compound & symmetry & case & functional & remark & result & measured \\
\hline
h-BN & #194 & - & r2SCAN+rVV10 & - & theoretical direct gap E$_g$,dir 4.167 eV & BN (hexagonal (layered), P63/mmc): smallest direct gap 6.42 eV (film, 300 K, photocurrent excitation spectroscopy) \\
MgSiO3 & C2/m & - & MACE-MPA-0+D3(BJ) (machine-learned potential) & - & G$_{VRH}$ 66.50 GPa; Young's modulus (Voigt–Reuss–Hill average) 177.8 GPa & MgSiO3 (bridgmanite (perovskite)): shear modulus 175 GPa (polycrystal, 298 K, Brillouin scattering); MgSiO3 (phase not stated): Young's modulus 90 GPa (ceramic) \\
Al$_6$CoIr$_5$ & #65 & uniaxial strain ∥ [100]: +2%, transverse dimensions constant & PET-OMat-S (machine-learned potential) & - & strain energy 5.877 meV/atom; uniaxial stress (+ tensile, − compressive) 6.847 GPa & - \\
GaGeSbTe$_4$ & #119 & - & PET-OMat-S (machine-learned potential) & - & lowest optical-branch frequency at the BZ center (negative for an imaginary mode) -77.16 cm^-1 & - \\
ordered SrZr$_{0.5}$Ti$_{0.5}$O$_3$ & #38 & - & MACE-MPA-0 (machine-learned potential) & - & G$_{VRH}$ 46.67 GPa; Young's modulus (Voigt–Reuss–Hill average) 124.3 GPa; ν$_{VRH}$ 0.332; longitudinal wave velocity of the polycrystalline aggregate 6.127 km/s; speed of sound (shear waves, polycrystal) 3.076 km/s; θ$_D$ from elastic constants 428.1 K & - \\
BrO$_3$Rb & #160 & - & GLLB-SC & - & theoretical direct gap E$_g$,dir 6.351 eV & - \\
In5PSb4 & R3m & - & PET-OMat-S (machine-learned potential) & - & formation energy per atom -0.10 eV/atom & - \\
AlFeLa$_2$O$_6$ & #225 & - & GGA-PBEsol & doubtful: the run may have ended in a false, metastable or unconverged electronic or spin state & lattice constant a 7.676 Å; calculated density 6.707 g/cc; mean nearest-neighbour distance 2.049 Å; minimum distance from La to its nearest neighbors 2.714 Å; d$_{max}$ from La to its first coordination shell 2.714 Å & - \\
Ba2BiTaO6 & Fm-3m & - & LDA & - & V/N 15.3 Å3/atom & - \\
CoCuHf$_2$ & #123 & - & r²SCAN & - & DOS within ~0.2 eV of E$_F$ 0.818 states/eV per atom; Fermi-surface average of v$_F$ 3.561 10⁵ m/s & - \\
InGa2SbAs2 & P3m1 & - & GGA-PBE & - & elastic stiffness coefficient c$_{44}$ 26.57 GPa; ν$_{VRH}$ 0.263; empirically estimated Vickers hardness 4.230 GPa; longitudinal wave velocity of the polycrystalline aggregate 4.079 km/s; speed of sound (shear waves, polycrystal) 2.314 km/s; θ$_D$ from elastic constants 252.8 K & - \\
SnO & Cmc21 & at 0.5 GPa & SCAN & - & effective mass of electrons 0.27 m₀ & - \\